Computed values

DFT-PBEsol gives TiHf₃N₄ (space group Pm3̄m) an average volume per atom of 11.0 Å3/atom. DFT-PBE gives the point defect Ti_Sc in B2 AgSc (space group Pm3̄m) (1 out of 16) a density of states N(E) averaged over approximately EF ± 0.4 eV of 1.071 states/eV per atom. RPBE gives the NiZrGe₂(100) surface (space group Pmn2₁) (3.9 Å thick film) a work function Φ of 4.27 eV. vdW-DF-C09 predicts that the MgCaSi(112̄0) surface (space group P6̄m2) (11.4 Å thick film) has a theoretical energy band gap of 0.00 eV. Experiment gives bulk MgCaSi (Pnma) a band gap of 0.26 eV (photoemission). HSE06@PBE gives CsCl (space group Cmmm) (under -3% of biaxial strain in the (110) plane) a theoretical width of the largest electronic gap close to EF of 6.364 eV and a theoretical energy of the lowest unoccupied state relative to the highest occupied state of 6.364 eV. Measurements on unstrained CsCl (Pm-3m) find a band gap of 8.3 eV. DFT (LDA) predicts that the point defect Se_Cd⁰ (site 2 of 2) in a sheet of Cd₂AsPSe₆ (30-atom simulation cell) has a theoretical width of the largest electronic gap close to EF of 0.471 eV and a theoretical energy of the lowest unoccupied state relative to the highest occupied state of 0.471 eV. DFT (LDA) predicts that a (001) film of YSb (about 9 Å thick) has a density of states N(E) averaged over approximately EF ± 0.2 eV of 0.138 states/eV per atom. PET-OMAD-S (machine-learned potential) gives the CrTiC₂(112̄0) surface (space group R3̄m) (7.3 Å thick film) a surface energy per unit area of 2.96 J m⁻². MACE-MPA-0 (machine-learned potential) predicts that Pd₂CoMn (space group Pmmm) has an average volume per atom of 14.3 Å3/atom. DFT-r2SCAN gives Y3AlN4 (space group R-3m) a theoretical Eg (direct) of 1.606 eV. PET-MAD-S 1.6 (machine-learned potential) predicts that the point defect S_Sb (site 2 of 2) in Ga₃AsSb₂ (space group P3m1) (1 out of 8) has an energy of substitution of -0.22 eV. DFT-r2SCAN gives the cubic ZrCs₂I₆(111) surface (13.3 Å thick film) a valence band maximum below the vacuum level of 5.90 eV. DFT-PBEsol gives Zn₅S₃SeTe (space group Imm2) a bulk modulus B of 66 GPa. HSE06@PBE predicts that the layered hexagonal AlN(101̄0) surface (5.7 Å thick film) has a theoretical Eg (direct) of 2.870 eV. When AlN (F-43m) is measured, the smallest direct gap is 5.93 eV (film, spectroscopic ellipsometry). PET-OMat-S (machine-learned potential) predicts that rock-salt ZnO (space group Fm-3m) has a longitudinal wave velocity of the polycrystalline aggregate of 5.971 km s⁻¹, an aggregate shear-wave velocity VS of 2.928 km s⁻¹ and a Debye temperature from elastic wave velocities of 451.1 K. In experiments on ZnO (P63mc), the longitudinal speed of sound is 6350 m/s. In experiments on ZnO (wurtzite, P63mc), the Debye temperature is 416 K (extrapolated to 0 K). In experiments on ZnO (zincite, P63mc), the transverse speed of sound is 2.803 km/s (polycrystal, 298 K, 99% dense, ultrasonic interferometry). PET-MAD-S 1.6+D3(BJ) (machine-learned potential) gives Sb2S3 (space group R-3m) an average volume per atom of 24.0 Å3/atom. In experiments on Sb2S3 (Pnma), the volume is 24.38 Å³/atom (293 K, diffraction).